Computed values

stannite Cu2ZnGeTe4 by r²SCAN => lattice constant a 6.034 Å, lattice constant c 11.96 Å; vs observed: a = 5.999, c = 11.918 Å (powder X-ray diffraction)
MgTe(100) slab (P42/mnm, tetragonal), film 3.9 angstroms in thickness by WC => electron affinity 3.01 eV